First-principles data

PBEsol run on KHCl2 (R-3m), on the lattice of TlHCl2 (remark: without LO-TO splitting) finished: highest Γ-point phonon frequency = 931 cm^-1
PBEsol run on enargite Cu3AsS4, (100) plane strained biaxially by +1% (remark: without LO-TO splitting) finished: highest Γ-point phonon frequency = 338 cm^-1
PBEsol run on Cs2Li3At5 (No. 12), (100) plane strained biaxially by +1.2% (remark: without LO-TO splitting) finished: highest Γ-point phonon frequency = 293 cm^-1
HSE06 run on BiNbO4 (No. 36) (remark: without LO-TO splitting) finished: highest Γ-point phonon frequency = 908 cm^-1 [experiment: BiNbO4 (Pnna): highest zone-centre phonon 894 cm⁻¹ (powder, Raman scattering at room temperature)]
GAM run on Ga2AsSb (P3m1), at 6 GPa (remark: without LO-TO splitting) finished: highest Γ-point phonon frequency = 259 cm^-1
PBEsol run on LaBiCu2O2Te2 (No. 99) (remark: without LO-TO splitting) finished: highest Γ-point phonon frequency = 398 cm^-1
r2SCAN run on ZrSi5C4Ge2 (No. 156) (remark: without LO-TO splitting) finished: highest Γ-point phonon frequency = 872 cm^-1
LDA run on CO2 (No. 136), pressure: 6 GPa (remark: without LO-TO splitting) finished: highest Γ-point phonon frequency = 2400 cm^-1 [experiment: CO2 (alpha-CO2 (cubic), Pa-3): highest zone-centre phonon 2344 cm⁻¹ (film, 65 K, infrared transmission spectroscopy)]
r2SCAN run on AgSn2Te3 (No. 71) (remark: without LO-TO splitting) finished: highest Γ-point phonon frequency = 119 cm^-1
MACE-MPA-0 (machine-learned potential) run on SrCdS2O8 (No. 164) (remark: without LO-TO splitting) finished: highest Γ-point phonon frequency = 1122 cm^-1
r2SCAN run on NiSnF6 (No. 148), uniaxial strain ε = -3% along [0001] (remark: without LO-TO splitting) finished: highest Γ-point phonon frequency = 618 cm^-1
PBEsol run on BaScLiSSe2 (Cmcm), +1% biaxial strain in the (100) plane (remark: without LO-TO splitting) finished: highest Γ-point phonon frequency = 447 cm^-1
HSE06 run on Ta2Ru (I4/mmm) (remark: without LO-TO splitting) finished: highest Γ-point phonon frequency = 216 cm^-1
PBEsol run on Al5As2Sb3 (No. 166), under biaxial strain of -3% in the (11-20) plane, other dimensions fixed (remark: without LO-TO splitting) finished: highest Γ-point phonon frequency = 311 cm^-1
PBEsol run on YZr2Al (No. 123), in the unit cell of ScZr2Al (remark: without LO-TO splitting) finished: highest Γ-point phonon frequency = 268 cm^-1
r²SCAN+rVV10 run on W2OF8 (No. 12) (remark: without LO-TO splitting) finished: highest Γ-point phonon frequency = 857 cm^-1
PET-OMat-S (machine-learned potential) run on NiCu2Si (No. 119) (remark: without LO-TO splitting) finished: highest Γ-point phonon frequency = 271 cm^-1
PET-OMat-S (machine-learned potential) run on BaCuSn (No. 44) (remark: without LO-TO splitting) finished: highest Γ-point phonon frequency = 137 cm^-1
HISS run on Zr3O (No. 167) (remark: without LO-TO splitting) finished: highest Γ-point phonon frequency = 453 cm^-1
PBEsol run on Pt2Ge2TeS (No. 4), pressure: 10 GPa (remark: without LO-TO splitting) finished: highest Γ-point phonon frequency = 325 cm^-1
PBEsol run on TaCuGeSi (No. 129) (remark: without LO-TO splitting) finished: highest Γ-point phonon frequency = 347 cm^-1
SevenNet-0 (machine-learned potential) run on K2Cd2OSe2 (C2/m), -1.5% biaxial strain in the (010) plane (remark: without LO-TO splitting) finished: highest Γ-point phonon frequency = 495 cm^-1
MACE-MPA-0 (machine-learned potential) run on hexagonal WC (No. 187), +4.5% shear deformation between [0001] and [11-20] (remark: without LO-TO splitting) finished: highest Γ-point phonon frequency = 633 cm^-1
PBEsol run on Cu3Sn (P63/mmc), +2% biaxial strain in the (0001) plane (remark: without LO-TO splitting) finished: highest Γ-point phonon frequency = 232 cm^-1
r2SCAN run on ScAlCO (No. 186), uniaxial strain ε = +0.8% along [1-100] (remark: without LO-TO splitting) finished: highest Γ-point phonon frequency = 830 cm^-1
optB88-vdW run on In4BiSb3 (No. 215), uniaxial strain ε = +1.6% along [001] (remark: without LO-TO splitting) finished: highest Γ-point phonon frequency = 157 cm^-1
PBEsol run on Bi2O2Te (I4/mmm), +1.6% biaxial strain in the (001) plane, other dimensions held (remark: without LO-TO splitting) finished: highest Γ-point phonon frequency = 371 cm^-1
PET-OMAD-S (machine-learned potential) run on Sr2MgAlIn2 (No. 8), uniaxial strain ε = +1.5% along [010] (remark: without LO-TO splitting) finished: highest Γ-point phonon frequency = 230 cm^-1
r2SCAN run on Mo2AlC MAX phase (remark: without LO-TO splitting) finished: highest Γ-point phonon frequency = 657 cm^-1
r2SCAN run on CdMgSSe (No. 156) (remark: without LO-TO splitting) finished: highest Γ-point phonon frequency = 379 cm^-1
PBEsol run on Sr5Sb2OTe (No. 123), in the unit cell of Ba5Sb2OTe (remark: without LO-TO splitting) finished: highest Γ-point phonon frequency = 221 cm^-1
HSE06 run on antifluorite Li2Te, (001) plane strained biaxially by -0.5% (remark: without LO-TO splitting) finished: highest Γ-point phonon frequency = 306 cm^-1